First-principles data

Compound & Symmetry & Case & Theory & Calculated band gap [eV] & experimental value \\
\hline
V3As2 & P4/m, No. 83 & (110) in-plane biaxial strain of -4.5% & GGA-PBEsol & 0.00 & - \\
Rb2TeO2F4 & I4/m, No. 87 & uniaxial [100] strain of -1.5% & evGW@r2SCAN & 8.52 & - \\
Mn2Fe2Co3 & Cm, No. 8 & - & HSE & 0.00 & - \\
NbTiN & P4/nmm, No. 129 & - & HSE & 0.00 & - \\
CrCo5Cu2 & I4/mmm, No. 139 & - & PBEsol+DMFT & 0.00 & - \\
WS3 (tungsten trisulphide) & Pm-3m, No. 221 & - & HSE & 0.00 & - \\
ScInAl2N4 & P3m1, No. 156 & uniaxial [0001] strain of -2% & GW (G0W0@PBEsol) & 2.93 & - \\
tetragonal CsAuBr3 perovskite & - & (001) in-plane biaxial strain of -2.4% & revTPSS & 0.37 & unstrained CsAuBr3 (I4/mmm): band gap = 1.6 eV (optical measurement) \\
Ru2NiCuAl2 & P4mm, No. 99 & - & r²SCAN & 0.00 & - \\
LiZn2AlSe4 & I-4 & - & GGA-PBEsol & 1.95 & - \\
TiNb2Si2C5 & P3m1, No. 156 & - & vdW-DF2 & 0.00 & - \\
Bi2Si2O7 & C2/m, No. 12 & +1% equibiaxial strain in (001), other strain components zero & GW (G0W0@HSE06) & 4.12 & - \\
Sc2GeS4 & Fd-3m, No. 227 & lattice parameters set to Sc2GeSe4 values & r²SCAN & 1.51 & - \\
beta-cristobalite silicon dioxide & I-42d, No. 122 & (100) in-plane biaxial strain of -1.2% & DD-r2SCANH & 10.64 & unstrained SiO2 (amorphous, fused silica): band gap = 8.9 eV \\
Cs2AgBiCl6 double perovskite & Fm-3m & -2.25% biaxial strain in the (001) plane & GLLB-SC & 3.14 & unstrained Cs2AgBiCl6 (Fm-3m): band gap = 2.8 eV (indirect) \\
Nb2MoAl12 & Cm, No. 8 & uniaxial [010] strain of -0.5% & GGA-PBEsol & 0.00 & - \\